crystal; symmetry; theory; remark; volume [Å³ per atom]; lab value
monoclinic AuAsP2Se7; C2, No. 5; PBE+D3(BJ); -; 26.3; -
monoclinic Sn2SiGe3; Cm, No. 8; PBE+D3(BJ); -; 26.4; -
trigonal ordered Ge0.25Si0.75O2; P3, No. 143; rigid-ion Morse (force field); -; 17.6; -
cubic SnBaO3; -; PBE; -; 14.6; volume 13.87 Å³/atom (diffraction)
CuAu-ordered In0.5Ga0.5Sb; -; PBE; -; 33.7; -
orthorhombic ZnCuMg2O4; Pmmm, No. 47; MACE-MPA-0 (machine-learned potential); -; 9.8; -
Ge3Si; Cm; GFN1-xTB (tight binding); -; 23.7; -
tetragonal InScY2N4; I4/mmm, No. 139; PET-OMat-S (machine-learned potential); -; 13.6; -
rhombohedral Al4P2AsSb; R3m, No. 160; PET-OMat-S (machine-learned potential); -; 23.6; -
tetragonal GaAuGeTe4; I-4, No. 82; MACE-MPA-0 (machine-learned potential); -; 31.9; -
hexagonal LaH3O3; P6_3/m, No. 176; SevenNet-0 (machine-learned potential); -; 10.4; -
orthorhombic ordered W0.5Mo0.5; Cmmm, No. 65; PET-OMat-S (machine-learned potential); -; 16.0; -
BaZrO3; Imma; rigid-ion Morse (force field); doubtful; 14.8; BaZrO3 (Pm-3m): volume 14.73 Å³/atom (diffraction)
hexagonal ordered SrCl1.5I0.5; P-6m2, No. 187; r2SCAN; -; 43.2; -
MgAg2; Immm; EAM (force field); doubtful: it relaxed to a cell whose proportions differ from the given one's by over 8%; 18.6; -
monoclinic W2NbSiGe5; Cm, No. 8; PBEsol; -; 15.0; -
trigonal SnSi2Ge3; P3m1, No. 156; PET-OMAD-S (machine-learned potential); -; 23.5; -
hexagonal HfN; P6_3/mmc, No. 194; SevenNet-0 (machine-learned potential); -; 11.7; HfN (Fm-3m): volume 11.53 Å³/atom (diffraction)
triclinic Al6InYO12; P1, No. 1; r2SCAN; -; 10.8; -
cubic ordered GaSb0.25P0.75; P-43m, No. 215; optB88-vdW; -; 23.4; -
cubic ordered Sr0.875Ca0.125; Fm-3m, No. 225; PBE; -; 53.1; -
CuInTe2; P3m1; PBE; -; 31.3; CuInTe2 (I-42d): volume 29.33 Å³/atom (diffraction)
monoclinic Mo2HfWS5Se3; Pm, No. 6; optB88-vdW; -; 20.2; -
rhombohedral ordered Mg0.5Cd0.5Se; R-3m, No. 166; SevenNet-0 (machine-learned potential); -; 22.4; -